Within DFT-PBEsol, FeAgSi₂ (Pmn2₁) (at 6 GPa) is found to have a lattice constant a of 3.105 Å, a unit-cell parameter b of 5.558 Å, a length of lattice vector c of 6.150 Å, a ρ_calc of 6.881 g/cm^3, a mean nearest-neighbour (NN) spacing of 2.325 Å and a Fe-site bond length averaged over the 9 nearest neighbours of 2.542 Å.
Within PBE+D3, an isolated sheet of As (-1% biaxial strain in its plane) is found to have a calculated E_gap of 0.32 eV.
Hf₂ZrS₆ (C2/m) (+3% biaxial strain in the (001) plane) was studied in PBE+D3(BJ) (remark: doubtful), where its electron band mass equals 0.78 m_e.
Within DFT-PBE, Sn₃Si₄Ge₇ (R3m) (+1.5% biaxial strain in the (0001) plane) is found to have a calculated E_gap of 0.00 eV.
AlBN2 (R3m) (+2% biaxial strain in the (0001) plane, other dimensions held) was studied in DFT-r2SCAN (remark: without LO-TO splitting), where its top zone-centre optical mode equals 1010 cm⁻¹.
Within DFT-PBEsol, AlN (P6̄m2) (remark: doubtful: it includes the strain energy of another functional's geometry) is found to have an E − EWZ of 766.2 meV/atom.
HfZrS₂Se₂ (P3̄m1) (-1% biaxial strain in the (0001) plane) was studied in PET-OMAD-S+D3(BJ) (machine-learned potential), where its cell volume per atom equals 21.1 Å³ per atom.
Within rev-vdW-DF2, KGaCl2Br2 (C2/m) is found to have a formation enthalpy of -1.37 eV atom⁻¹.
PdPt₃Ni₄Si₈ (Pm) (at 5 GPa) was studied in DFT-PBEsol, where its longest Si bond length in the first coordination shell equals 2.805 Å and its (V − V0)/V0 equals -2.513 %.
Within DFT-PBEsol, ScTaO₄ (P2₁) (+3% biaxial strain in the (100) plane) is found to have a longest Ta bond length in the first coordination shell of 2.216 Å and an out-of-plane strain normal to (100) of -2.099 %.
Experiment gives unstrained ZrS2 (P-3m1) a density of 3.78 g/cm³. Within DFT-PBEsol, ZrS₂ (P2₁/c) (-0.8% biaxial strain in the (010) plane) is found to have a lattice constant a of 5.985 Å, a unit-cell parameter b of 6.378 Å, a length of lattice vector c of 6.243 Å, a ρ_calc of 4.387 g/cm^3, a mean nearest-neighbour (NN) spacing of 2.525 Å and a shortest S–neighbor distance in the first coordination shell of 2.489 Å.
In experiments on GeS (Pnma), the volume is 20.48 Å³/atom (diffraction). cubic GeS (Fm3̄m) was studied in DFT (LDA), where its cell volume per atom equals 18.5 Å³ per atom.
Within DFT-PBEsol, InGaAl2O6 (P-3m1) is found to have a softest optical mode frequency at q = 0 (negative if unstable) of 105.7 cm⁻¹.
Within DFT-PBE, NiCu₂ (I4/mmm) (+1.6% biaxial strain in the (001) plane, other dimensions held) (remark: without LO-TO splitting) is found to have a top zone-centre optical mode of 227 cm⁻¹.
Within PBE+U, Y2NiBiO7 (Imma) is found to have a magnetic moment of 0.09 μB/atom.
Rb3K3Ag2O2 (P-4m2) was studied in DFT-PBE, where its bulk modulus equals 15 GPa.
cubic perovskite LaAlO₃ was studied in SCAN, where its electron band mass equals 0.55 m_e.
Within DFT-r2SCAN, PdSe (P6₃/mmc) (remark: doubtful: it includes the strain energy of another functional's geometry) is found to have a formation enthalpy of -0.30 eV atom⁻¹.
In the lab, unstrained BiSbO4 (C2/c) shows a static permittivity of 20.1 (powder, dielectric measurement at 1 MHz). Within DFT-PBEsol, kyawthuite (BiSbO₄) (-1% biaxial strain in the (001) plane) is found to have a low-frequency dielectric constant of 21.5.
In the lab, ZnGeAs2 (I-42d) shows a volume of 22.40 Å³/atom (diffraction). Within PBE+D3, chalcopyrite ZnGeAs₂ is found to have a cell volume per atom of 22.8 Å³ per atom.
Ta4WN5 (P-6m2) (+2% uniaxial strain along [0001]) was studied in PET-OMat-S (machine-learned potential), where its E_strain equals 7.833 meV/atom and its uniaxial normal stress (compression negative) equals 11.17 GPa.
CdZn₅S₅Se (P3m1) was studied in PET-OMat-S (machine-learned potential) (remark: without LO-TO splitting), where its top zone-centre optical mode equals 329 cm⁻¹.
ZrNbMoN₃ (P2₁/m) (+1% uniaxial strain along [001]) was studied in DFT-PBEsol, where its calculated E_gap equals 0.00 eV.
SnSi₃O₈ (C2/m) was studied in DFT-r2SCAN (remark: doubtful: it includes the strain energy of another functional's geometry), where its formation enthalpy equals -2.57 eV atom⁻¹.